SCAN run on TaMoS2Te2 (P-6m2), +1.6% uniaxial strain along [0001] finished: theoretical energy gap = 0.0 eV
PBEsol run on hafnium vanadium nickel silicide Hf2VNiSi4 (Pm) finished: atomic volume = 15 Å³ per atom
HSE06 run on normal spinel MgIn2S4 finished: theoretical smallest direct gap = 2.793 eV
PBEsol run on Cd2SeTe (R-3m) finished: electronic density of states near the Fermi level (within about 0.2 eV) = 0.309 states/eV per atom, ⟨vF⟩ = 4.919 10⁵ m/s
rev-vdW-DF2 run on TaNbRu2 intermetallic (P4/mmm) (remark: doubtful: it includes the strain energy of another functional's geometry) finished: formation energy from the elements = -0.3 eV/atom
SevenNet-l3i5 (machine-learned potential) run on HfZr4O10 (I4/m), +1.5% biaxial strain in the (100) plane finished: strain energy per atom = 7.023 meV atom⁻¹, direction-averaged in-plane stress σip (positive for tension) = 6.643 GPa
LDA run on In2NP (P3m1), at 1.5 GPa finished: a = 3.770 angstrom, lattice parameter c = 18.80 angstrom, crystallographic density Dx = 5.914 g/cm3, avg. NN distance rNN = 2.254 angstrom
WC run on CoPtPdNi intermetallic (Cmmm), +0.5% [001] uniaxial strain finished: magnetic moment per atom = 0.8 Bohr magnetons per atom
PBEsol run on galena (PbS) (Fm-3m) finished: atomic volume = 26 Å³ per atom; vs observed: volume 25.86 Å³/atom (120 K, diffraction)
PBEsol run on Cs2Cd2Cl3Br3 (Pmm2) (remark: doubtful) finished: directionally averaged hole effective mass (harmonic mean) = 0.699 m0
rev-vdW-DF2 run on zirconium tin sulfide ZrSn2S6 (C2/m), -2.25% (001) biaxial strain (remark: doubtful) finished: directionally averaged hole effective mass (harmonic mean) = 0.636 m0
PBE run on scandium indium nitride ScInN2 (P3m1) finished: theoretical smallest direct gap = 1.375 eV
LDA run on c-BN finished: atomic volume = 6 Å³ per atom; vs observed: volume 5.91 Å³/atom (diffraction)
PBE run on SnSiO4 (Pnc2), shear strain of +3.38% between the [001] and [010] directions finished: strain energy per atom = 1.053 meV atom⁻¹, τ = 0.966 GPa
PBE run on TaNbC2 (Imm2) finished: lowest zone-center optical phonon frequency (negative if imaginary) = 114.7 cm⁻¹
PBEsol run on HfGeZrTiO8 (I-4), +0.8% (001) biaxial strain finished: atomic volume = 11 Å³ per atom
r²SCAN run on chromium silicide Cr3Si (Pm-3n) finished: formation energy from the elements = -0.2 eV/atom; vs observed: formation enthalpy -30 kcal/mol (298 K)
PBE run on strontium titanium niobium oxide Sr2TiNbO6 (P4/mmm) finished: atomic volume = 13 Å³ per atom
PBE+U run on K2Co2ZrO6 (C2/m) finished: largest on-site spin moment = 2.900 μ_B
PBEsol+D3(BJ) run on cesium selenide Cs2Se5 (P2_12_12_1) finished: theoretical energy gap = 1.1 eV
r²SCAN run on Cu4Al3 (C2/m), -2% biaxial strain in the (001) plane finished: atomic volume = 13 Å³ per atom
PBE run on MgB2ZrO6 (R-3), -0.75% biaxial strain in the (0001) plane finished: directionally averaged hole effective mass (harmonic mean) = 2.084 m0, strain energy per atom = 1.122 meV atom⁻¹, direction-averaged in-plane stress σip (positive for tension) = -2.361 GPa
MACE-MPA-0 (machine-learned potential) run on ScInAl2O6 (P-3m1) finished: formation energy from the elements = -2.9 eV/atom
r²SCAN run on zirconium ruthenium phosphide ZrRuP (Pnma), +1% [001] uniaxial strain finished: atomic volume = 15 Å³ per atom
PBE run on Zn4SeTe3 (I-42m) finished: electron effective mass = 0.09 m0
PBE+D3(BJ) run on hexagonal Na2CO3 finished: theoretical smallest direct gap = 3.438 eV
LDA run on B2 TiNi finished: atomic volume = 13 Å³ per atom; vs observed: TiNi (P21/m): volume 13.70 Å³/atom (diffraction)
vdW-DF-cx run on scandium indium nitride Sc4InN5 (R-3m) finished: electron effective mass = 0.37 m0
HSE06 run on CrOCl, sheet finished: electron affinity = 4.1 eV
optB88-vdW run on CuAsF4 (Cmmm), at 8 GPa finished: magnetic moment per atom = 0.0 Bohr magnetons per atom
PET-OMAD-S (machine-learned potential) run on InGa4BN6 (Cm) (remark: without LO-TO splitting) finished: highest phonon wavenumber at q = 0 (without LO–TO splitting) = 940 cm⁻¹
r²SCAN run on As2Te3, sheet, +4.8% in-plane biaxial strain finished: electron affinity = 4.8 eV